{"compound": "LiScS₂", "space_group": "#5", "method": "r2SCAN meta-GGA", "bulk elastic modulus [GPa]": 65}
{"compound": "NiRh₂O₆", "space_group": "#136", "method": "r2SCAN+U", "largest atomic magnetic moment [μB]": 1.42, "μ_0M [T]": 0.14, "magnitude of the spin polarization at the Fermi level [%]": 44, "energy advantage of parallel spin alignment over the best alternative arrangement [meV per magnetic atom]": 17}
{"compound": "TcAl₂", "space_group": "#2", "method": "r2SCAN meta-GGA", "E_form [eV per atom]": -0.5}
{"compound": "BaPd2Si2", "space_group": "I4/mmm", "method": "r2SCAN meta-GGA", "atomic volume [Å^3/atom]": 22}
{"compound": "cubic trisodium antimonide", "space_group": "#225", "method": "diffusion Monte Carlo on cohesion (with LDA's fixed nodes)", "DMC cohesive energy [eV per atom]": 2.03}
{"compound": "CaHfF₆", "space_group": "#163", "method": "r2SCAN meta-GGA", "atomic volume [Å^3/atom]": 17}
{"compound": "Rh₂BeAl", "space_group": "#225", "method": "r2SCAN meta-GGA", "mass per unit volume [g/cm3]": 8.39, "ΔE vs. competing phases [meV atom⁻¹]": 12, "cohesive energy of the solid [eV per atom]": 5.48, "density of states at the Fermi level [per eV per atom]": 0.22}
{"compound": "AgAsSe₂", "space_group": "#166", "method": "r2SCAN+rVV10", "atomic volume [Å^3/atom]": 21, "experiment": "volume 22.54 Å³/atom (diffraction)"}
{"compound": "MoFeB", "space_group": "Pnma", "system": "no spin", "method": "DFT (PBE)", "bulk elastic modulus [GPa]": 309}
{"compound": "NaCo₄O₅", "space_group": "#6", "method": "r2SCAN+U", "largest atomic magnetic moment [μB]": 2.59, "μ_0M [T]": 0.00, "energy advantage of parallel spin alignment over the best alternative arrangement [meV per magnetic atom]": -56.3}
{"compound": "brownmillerite Sr₂In₂O₅", "space_group": "#46", "method": "HSE06 hybrid DFT", "calculated band gap [eV]": 2.3}
{"compound": "CaNb₃O₆", "space_group": "#182", "method": "DFT (PBEsol)", "atomic volume [Å^3/atom]": 13}
{"compound": "KOs2O5(OH)", "space_group": "Cc", "method": "r2SCAN+rVV10", "mass per unit volume [g/cm3]": 6.41, "ΔE vs. competing phases [meV atom⁻¹]": 41, "cohesive energy of the solid [eV per atom]": 5.03}
{"compound": "MnRhAs", "space_group": "#189", "method": "r2SCAN meta-GGA", "E_form [eV per atom]": -0.5}
{"compound": "BSF", "space_group": "R3m", "method": "rev-vdW-DF2", "magnetization M [μB per atom]": 0.0}
{"compound": "RbCoFe₃O₇", "space_group": "#143", "method": "r2SCAN+U", "largest atomic magnetic moment [μB]": 3.89, "μ_0M [T]": 0.00, "energy advantage of parallel spin alignment over the best alternative arrangement [meV per magnetic atom]": -310}